According to r2SCAN+D3(BJ), C2H4N2S2 (P2_1/c) (remark: doubtful) has a hole mass (harmonic mean over directions) of 1.734 m_e.

At the HSE06 level, NbTa5Mo6 (Immm) (+3.6% shear, axes [001] and [010]) shows a computed band gap of 0.00 eV.

According to HSE06, NiCu5 (Cmmm) (pressurized to 5 GPa) has a density of states within about 0.2 eV of the Fermi level of 0.237 states/eV per atom.

According to r²SCAN, Sc5Co4In (P4/mmm) has an elastic constant C44 of 61.23 GPa, a largest spin moment on one atom of 1.285 μB, a Poisson's ratio (Hill average) of 0.233, a longitudinal speed of sound in a polycrystal of 5.517 km/s, a transverse speed of sound in a polycrystal of 3.255 km/s and an elastic Debye temperature of 418.0 K.

According to GGA-PBEsol, La2Au6Tl (P-3m1) has a lowest optical phonon at the zone centre (negative if imaginary) of 17.32 cm⁻¹.

At the LAK level, Pb4ZnS5 (I4) (remark: doubtful: the cell isn't fully relaxed) shows a hole mass (harmonic mean over directions) of 0.530 m_e.

At the GGA-PBEsol level, Pb3O2Br2 (C2/m) shows a mean distance from the O site to its 5 nearest neighbours of 2.509 Å.

According to r²SCAN, Hf3PbO (Cmcm) (-1% (010) biaxial strain) has a volume of 17.9 Å³ per atom.

At the optPBE-vdW level, LaPd2Al2 (P4/nmm) (+0.5% (001) biaxial strain) shows a computed band gap of 0.00 eV.

According to MACE-MPA-0 (machine-learned potential), Zr4Co (Ibam) has a formation energy of -0.11 eV per atom.

At the r²SCAN level, CsCrTe2 (R3m) shows a volume of 33.0 Å³ per atom.

At the RPA@PBEsol level, VCu (Pm-3m) (remark: doubtful: it includes the strain energy of another functional's geometry) shows a formation energy of 0.23 eV per atom.

At the GGA-PBEsol level, ordered Cd0.125Mg0.875S0.75Se0.25 (P3m1) shows a mean electron effective mass of 0.26 electron masses.

According to rVV10, CAuClSe (Cmcm) (-1% biaxial strain in the (010) plane) has a volume of 25.5 Å³ per atom.

At the GGA-PBEsol level, MnPt2Al (Cmmm) (+3% biaxial strain parallel to (010), zero out-of-plane strain) (remark: not the ground state) shows a density of states within about 0.2 eV of the Fermi level of 0.428 states/eV per atom, a mean Fermi velocity of 4.881 10⁵ m/s, a spin polarisation near the Fermi level of -3.84 %, a largest spin moment on one atom of 3.779 μB, an orbital moment of the most magnetic element of 0.039 μB and an energy relative to the unstrained cell of 29.97 meV/atom.

At the r²SCAN level, Y2Pt4In3 (P-3m1) shows a volume of 20.5 Å³ per atom.

At the AM05 level, LaYSn2Sb2O12 (P31m) (+2.25% biaxial strain in the (0001) plane) shows a computed smallest direct gap of 1.879 eV.

At the PET-MAD-S 1.6 (machine-learned potential) level, ScPt2Ag (P4/mmm) shows a lowest optical phonon at the zone centre (negative if imaginary) of 97.59 cm⁻¹.

According to PET-MAD-S 1.6 (machine-learned potential), stannite-type Cu2CdSnSe4 (+2.25% shear, axes [100] and [001]) has an energy relative to the unstrained cell of 1.183 meV/atom and a shear stress of 0.671 GPa.

At the r²SCAN level, BaRh2Sn (R-3m) shows a density of states within about 0.2 eV of the Fermi level of 0.684 states/eV per atom and a mean Fermi velocity of 4.475 10⁵ m/s.

At the r2SCAN+rVV10 level, C8H8N2S2 (C2/c) (pressurized to 3 GPa) shows a computed band gap of 1.22 eV.

At the r²SCAN level, NbIr2Co (Ama2) shows a volume of 14.0 Å³ per atom.

At the GGA-PBEsol level, Zr4GeC2Se (P-6m2) shows a lowest optical phonon at the zone centre (negative if imaginary) of 90.35 cm⁻¹.

At the B3LYP level, perovskite KTaO3 shows a volume of 13.0 Å³ per atom. As measured, KTaO3 (Pm-3m) has a volume of 12.69 Å³/atom (298 K, diffraction).